DFT results

## C12H10N2Te2 (space group P1), at 3 GPa
rVV10 results
lowest zone-centre optic mode frequency (negative when imaginary): 52.89 cm⁻¹

## KAg2PO4 (space group #121)
MACE-MPA-0 (machine-learned potential) results
lowest zone-centre optic mode frequency (negative when imaginary): -25.07 cm⁻¹

## C2H12Ga2N2 (space group #14), at 2 GPa
r2SCAN+D3(BJ) results
lowest zone-centre optic mode frequency (negative when imaginary): 45.36 cm⁻¹

## Pd5Mg (space group C2/m)
PBEsol results
lowest zone-centre optic mode frequency (negative when imaginary): 106.2 cm⁻¹

## Mn2Co3Zn (space group #164)
MACE-MPA-0 (machine-learned potential) results
lowest zone-centre optic mode frequency (negative when imaginary): 89.28 cm⁻¹

## USeAs (space group #129)
r2SCAN results
remark: doubtful
lowest zone-centre optic mode frequency (negative when imaginary): 57.89 cm⁻¹

## vacancy-ordered double perovskite caesium hexachloroplatinate, +1.6% uniaxial strain along [110]
PBEsol results
lowest zone-centre optic mode frequency (negative when imaginary): 45.79 cm⁻¹
mean high-frequency relative permittivity: 3.220
zero-frequency electronic refractive index (directional average): 1.794
expt.: Cs2PtCl6 (Fm-3m): refractive index = 1.757 (on a powder)

## Ca3MgZn2N2As2 (space group #6)
PET-OMat-S (machine-learned potential) results
lowest zone-centre optic mode frequency (negative when imaginary): 53.20 cm⁻¹

## C16H12N2O8PtS4 (space group #2), at 6 GPa
r2SCAN+D3(BJ) results
lowest zone-centre optic mode frequency (negative when imaginary): 76.62 cm⁻¹

## Pb4MgSeTe4 (space group I4/mmm)
PBEsol results
lowest zone-centre optic mode frequency (negative when imaginary): -130.4 cm⁻¹
strong-absorption onset (α = 10 μm⁻¹): 1.226 eV
reflectivity at 589 nm: 63.23 %
refractive index at a wavelength of 589 nm: 5.276
extinction coefficient k at 589 nm: 4.243
refractive index at a wavelength of 193 nm: 1.431

## C4H3Cl2NS (space group #14)
rVV10 results
lowest zone-centre optic mode frequency (negative when imaginary): 22.03 cm⁻¹

## TiIrGe (space group #189)
PBEsol results
lowest zone-centre optic mode frequency (negative when imaginary): -68.58 cm⁻¹

## C6HBr2N3O6 (space group C2)
PET-MAD-S 1.6+D3(BJ) (machine-learned potential) results
lowest zone-centre optic mode frequency (negative when imaginary): 42.05 cm⁻¹

## TaWCo3Al3 (space group #25)
r2SCAN results
remark: doubtful
lowest zone-centre optic mode frequency (negative when imaginary): 58.23 cm⁻¹

## Ag2Si3 (space group #194)
PBEsol results
lowest zone-centre optic mode frequency (negative when imaginary): 22.05 cm⁻¹

## HfPdCoGa (space group #216)
MACE-MPA-0 (machine-learned potential) results
lowest zone-centre optic mode frequency (negative when imaginary): 124.9 cm⁻¹